intermetallic Ru₂AgCu₃ in Amm2 by AM05 -> calculated band gap 0.00 eV
indium gallium antimonide InGa₃Sb₄ in P-4m2 by HSE06 -> calculated min. direct gap 0.534 eV [experiment: Ga0.75In0.25Sb (alloy, F-43m): band gap 0.5 eV (polycrystal, 300 K, electrical and optical)]
intermetallic Hf₂TiRh₃ in P4/mmm by HISS -> calculated band gap 0.00 eV
GeO₈Si₃ in Pmmm by r2SCAN -> formation energy from the elements -2.59 eV/atom
intermetallic Ti₂Ru₃RhAl₂ in I-4m2 by PET-MAD-S 1.6 (machine-learned potential) -> formation energy from the elements -0.95 eV/atom
t-zirconium(IV) oxide, +4.5% [100]/[001] shear strain by r2SCAN+D3(BJ) -> energy relative to the unstrained structure 2.349 meV atom⁻¹, τ 1.436 GPa
Al₄AsP₃ in R3m, at 6 GPa by PBEsol -> calculated band gap 1.03 eV
Cu2HgSnS4 in I-42m by PBEsol (remark: without LO-TO splitting) -> top zone-centre optical mode 337 cm^-1
Sr2PtO4 in Cmmm, on the lattice of Ca2PtO4 by PBEsol (remark: doubtful) -> mean high-frequency relative permittivity 4.436, n_∞ (orientational average) 2.106
ZrAuGa in F-43m, -0.75% uniaxial strain along [001] by PBEsol -> calculated band gap 0.57 eV
CsSbCl6 in R-3, -2.4% biaxial strain in the (0001) plane by r2SCAN+D3(BJ)-ATM -> cell volume per atom 28.5 Å³/atom
Hg₃Mg₂STe₄ in R3m by PBEsol (remark: without LO-TO splitting) -> top zone-centre optical mode 263 cm^-1
intermetallic Nb₂MoAu in Fm-3m by r2SCAN -> lowest ω_opt(Γ) (< 0 if imaginary) 121.2 cm^-1
intermetallic FeRh₂In in Fm-3m by HSE06 -> calculated band gap 0.00 eV
Cd₃In₃P₃SSe₂ in Cm by SevenNet-l3i5 (machine-learned potential) -> lowest ω_opt(Γ) (< 0 if imaginary) 45.71 cm^-1
ZnSnP2 in P-4m2, +1% biaxial strain in the (001) plane by r2SCAN -> out-of-plane strain normal to (001) -0.998 %
intermetallic Lu₂Ir₃Ga in R-3m by r2SCAN -> electrical resistivity at 300 K 33.6 μΩ cm
strontium dioxide (SrO₂) in Cmcm by PBEsol (remark: without LO-TO splitting) -> top zone-centre optical mode 898 cm^-1 [experiment: SrO2 (I4/mmm): highest zone-centre phonon 865 cm⁻¹ (powder, Raman)]
BIn₃P₄ in R3m by mTASK -> calculated band gap 0.35 eV
Al₅As₂Sb₃ in I-4m2 by PBEsol (remark: doubtful) -> static ε_r 13.2
rubidium lithium chloride RbLiCl₂ in P4/nmm, +0.8% [001] uniaxial strain by DD-r2SCANH+SOC -> calculated min. direct gap 8.699 eV
AgAl3As2Se2 in P-4m2 by r2SCAN (remark: without LO-TO splitting) -> top zone-centre optical mode 404 cm^-1
GeMgS₂ in P6₃mc by r2SCAN+rVV10 -> cell volume per atom 22.6 Å³/atom
cesium silver bromide CsAgBr₂ in R-3m by LDA (remark: without LO-TO splitting) -> top zone-centre optical mode 138 cm^-1